How well do first-principles methods describe C8H7NO3S (P21/m)?

Volume: measured: 10.72 Å³/atom (173 K, diffraction) | calculated: r2SCAN+rVV10 10.11 Å³/atom